| Formula | Space group | Case | observed | Theory | Remark | Result |
|---|---|---|---|---|---|---|
| In2Al2NP3 | Pmm2 | As atom occupying a P lattice site (site 1 of 2), 1 out of 12 | - | AM05 | doubtful: it includes the strain energy of another functional's geometry | substitution energy E_sub 0.28 eV |
| B20 CoSi | P213 | W substituting for Co, 1 in 16 | - | LDA | - | calculated energy gap between occupied and unoccupied states 0.000 eV |
| ordered Mo2As2.5P0.5 | Cm | - | - | LDA | doubtful: it includes the strain energy of another functional's geometry | Mo2P3–Mo2As3 mixing energy (P-6m2 endmembers as reference) 20.26 meV atom⁻¹ |
| Ti4Co3Pd | R-3m | neutral Co vacancy (14-fold site), 32-atom cell, chemical potentials of the pure elements | - | r2SCAN+rVV10 | doubtful | E_f 1.68 eV |
| Ca2W2N5 | C2/m | - | - | HSE06 | doubtful: it includes the strain energy of another functional's geometry | ΔHf -0.73 eV per atom |
| Y2ZrO5 | C2/c | neutral Y interstitial, 32 atoms per supercell | - | DD-r2SCANH | - | calculated largest energy gap near the Fermi level 4.261 eV; calculated energy gap between occupied and unoccupied states 1.615 eV; cell spin magnetic moment 1 μ_B; maximum site-projected spin moment 0.390 μ_B |
| GaAl2BP4 | Amm2 | Si atom occupying an Al lattice site, 1 out of 8 | - | LDA | doubtful: it includes the strain energy of another functional's geometry | substitution energy E_sub 1.19 eV |
| KFeFCl2 | P4/mmm | O substituting for F, 1 in 6 | - | r2SCAN | doubtful | cell spin magnetic moment 0.000 μ_B; maximum site-projected spin moment 3.454 μ_B |
| Hf4ZrN4 | I4/m | Ti atom occupying a Hf lattice site, 1 out of 16 | - | r2SCAN | - | substitution energy E_sub 0.04 eV |
| In6AlGa3P10 | Pm | - | - | r2SCAN | - | ΔHf -0.41 eV per atom |
| Ti2NbGe | P21/m | - | - | BEEF-vdW | - | average DOS within approximately ±0.4 eV of the Fermi level 0.896 states/eV per atom |
| Sc2BiSbO8 | Cmmm | (010) surface, 3.5 Å film | - | HISS | - | calculated direct band gap 3.146 eV |
| TiMo2GaC2 | P63/mmc | - | - | LDA | - | average DOS within approximately ±0.4 eV of the Fermi level 0.446 states/eV per atom |
| YNbAsO(100) surface | P4/nmm | 5.9-Å-thick slab | - | SevenNet-0 (machine-learned potential) | - | E_surf 1.11 J m-2 |
| YbNi2As2 | Fmmm | - | - | HISS | - | average volume per atom 15.8 Å^3/atom |
| MgSc3Pd12 | P4/mmm | neutral Pd vacancy (site 2 of 5), 32-atom cell, chemical potentials of the pure elements | - | SOGGA | doubtful: it includes the strain energy of another functional's geometry | E_f 1.91 eV |
| xilingolite (Pb3Bi2S6) | - | - | - | TASK | - | calculated largest energy gap near the Fermi level 1.479 eV; calculated energy gap between occupied and unoccupied states 1.479 eV |
| SrTa2O6(10-11) surface | P-31m | 10.4-Å-thick slab | bulk SrTa2O6 (orthorhombic, Pnma): band gap = 4.4 eV | HSEsol+SOC | - | calculated Eg 5.92 eV |
| La3Ag3Ga6AlIn2 | F222 | - | - | MACE-MPA-0 (machine-learned potential) | - | Voigt–Reuss–Hill shear modulus 37.53 GPa; Young's modulus E in the Hill approximation 95.61 GPa; highest Γ-point phonon frequency of the simulation cell 257.1 cm-1; LaAgGa2Al–LaAgGa2In mixing energy (I-4m2 endmembers as reference) 1.777 meV atom⁻¹; Poisson's ratio from the Hill-averaged bulk and shear moduli 0.274; speed of sound (longitudinal, polycrystalline) 4.102 km/s |
| BaRa3Te4 | Pm-3m | - | - | HSEsol+SOC | - | average volume per atom 44.9 Å^3/atom |
| Pd3Au2In3 | P63/mcm | Hg atom occupying an Au lattice site, 1 out of 8 | - | PET-OMAD-S (machine-learned potential) | - | substitution energy E_sub 0.13 eV |
| L10 FeNi(110) surface | P4/mmm | 3.5-Å-thick slab | - | mBEEF | doubtful: it includes the strain energy of another functional's geometry | E_surf 2.31 J m-2 |
| Al3P2Sb | P-4m2 | Si atom occupying a P lattice site (site 1 of 2), 1 out of 16 | - | r2SCAN | - | calculated largest energy gap near the Fermi level 0.819 eV; calculated energy gap between occupied and unoccupied states 0.000 eV |
| La2Pd6Zn | P-3m1 | - | - | PBEsol | without LO-TO splitting | top zone-centre optical mode 269 cm-1 |
| α-Sn | - | Y on a lattice site, 1 out of 32 | - | r2SCAN | - | lattice constant a 6.603 angstrom; mean distance between the dopant and its 4 nearest neighbours 2.998 angstrom; relative change in mean atomic volume 1.646 % |
| Mo2NiAl5 | P4/mmm | neutral Ni vacancy, 32-atom cell | - | HSE06 | - | average DOS within approximately ±0.4 eV of the Fermi level 0.151 states/eV per atom; spin polarization near EF -10.82 %; cell spin magnetic moment 2.064 μ_B; maximum site-projected spin moment 0.899 μ_B |
| HfMoGa6 | P4/mmm | - | - | r2SCAN | - | lattice constant a 3.801 angstrom; c-axis lattice parameter 8.732 angstrom |
| Sr2Ag2ZrS5 | C2/m | (010) surface, 3.9 Å film | - | HSE06 | - | calculated direct band gap 3.859 eV |
| CdPo | F-43m | - | volume = 37.01 Å³/atom (diffraction) | PBEsol | - | average volume per atom 37.4 Å^3/atom |
| Al7GaN4P4 | P1 | - | - | LMBJ | - | electron effective mass m* 0.46 m_0 |
| V4Mo3 | R-3m | Mn substituting for V (site 1 of 2), 1 in 16 | - | TM | doubtful: it includes the strain energy of another functional's geometry | substitution energy E_sub -0.12 eV |
| Fe3S(100) surface | I-4 | 8.9-Å-thick slab | - | r2SCAN | doubtful | workfunction 4.40 eV |